Simulation summary

[r²SCAN+U] nickel indium oxide Ni2In2O5 [C2/c]: calculated band gap Eg = 1.75 eV
[DFT-r2SCAN] rhenium nitride ReN2 [P4/mbm]: calculated band gap Eg = 0.00 eV
[r²SCAN+U] copper titanium oxide Cu3TiO4 [C2/m]: calculated band gap Eg = 1.42 eV [measured: Cu3TiO4 (phase not stated): optical gap 2.15 eV ((Ahν)^1/2 plot, UV-Vis DRS Tauc plot)]
[DFT-r2SCAN] titanium ruthenium germanide Ti4RuGe [P21/m]: calculated band gap Eg = 0.00 eV
[DFT-HSE06] cubic double perovskite BiBaO3: calculated band gap Eg = 0.35 eV
[DFT-r2SCAN] yttrium magnesium gold oxide YMgAuO3 [R-3m]: calculated band gap Eg = 2.91 eV
[DFT-r2SCAN] tantalum iron zinc germanide Ta8Fe16Zn3Ge5 [P4/mmm]: calculated band gap Eg = 0.00 eV
[DFT-r2SCAN] AlSi3N5 [P21]: calculated band gap Eg = 5.00 eV
[r²SCAN+rVV10] BNO4 [P21/c]: calculated band gap Eg = 2.37 eV
[r²SCANh] titanium tantalum nitride TiTaN3 [R3c]: calculated band gap Eg = 2.09 eV
[DFT-r2SCAN] MgGa2GeN4 [Pmn21]: calculated band gap Eg = 2.80 eV
[DFT-HSE06] Ag4KCsTe2Se [C2/m]: calculated band gap Eg = 0.62 eV
[DFT-HSE06] calcium magnesium selenide CaMgSe2 [R-3m]: calculated band gap Eg = 3.33 eV
[r²SCAN+rVV10] Ta2Ni4Ir3Se [Cmmm]: calculated band gap Eg = 0.00 eV
[r²SCAN+rVV10] As2Te3 [P21/c]: calculated band gap Eg = 0.75 eV [measured: band gap 1.0 eV]
[HSE06+D3] copper manganese rhodium oxide CuMnRhO4 [Imma]: calculated band gap Eg = 1.02 eV
[DFT-r2SCAN] Gd2LiHI4 [Pmma]: calculated band gap Eg = 0.37 eV
[DFT-HSE06] HfLi2TeO6 [R3]: calculated band gap Eg = 5.06 eV [measured: band gap 3.98 eV (powder)]
[r²SCAN+rVV10] rhodium vanadium sulfide RhVS3 [Pnma]: calculated band gap Eg = 0.44 eV
[DFT-r2SCAN] intermetallic YMgCo4 [F-43m]: calculated band gap Eg = 0.00 eV
[DFT-HSE06] scandium bromide Sc2Br3 [C2/m]: calculated band gap Eg = 1.09 eV
[DFT-HSE06] potassium barium magnesium iodide K2BaMgI6 [Cmc21]: calculated band gap Eg = 4.41 eV
[r²SCAN+rVV10] Fe2Ga2Te5 [Pmn21]: calculated band gap Eg = 0.50 eV
[r²SCAN+rVV10] LaBiSnS5 [Pnma]: calculated band gap Eg = 0.75 eV
[r²SCAN+rVV10] LiGeTe2 [R-3m]: calculated band gap Eg = 0.00 eV
[r²SCAN+U] Mg2Mo3O8 [P63mc]: calculated band gap Eg = 2.50 eV
[DFT-r2SCAN] AgFe8La12Ca8C12Sb7 [Fm-3m]: calculated band gap Eg = 0.00 eV
[DFT-r2SCAN] magnesium aluminum titanium oxide MgAl2TiO6 [Pna21]: calculated band gap Eg = 3.91 eV
[DFT-HSE06] gamma′-V2O5 [Pnma]: calculated band gap Eg = 3.04 eV [measured: V2O5 (Pmmn): band gap 2.2 eV]
[DFT-HSE06] NaBrO3 [R3c]: calculated band gap Eg = 5.49 eV [measured: NaBrO3 (P213): optical gap 4.85 eV (single crystal, fundamental absorption, indirect transitions, optical absorption)]
[DFT-HSE06] manganese sulfide MnS [P63/mmc]: calculated band gap Eg = 2.20 eV
[DFT-r2SCAN] strontium germanide Sr6Ge [P-62m]: calculated band gap Eg = 0.00 eV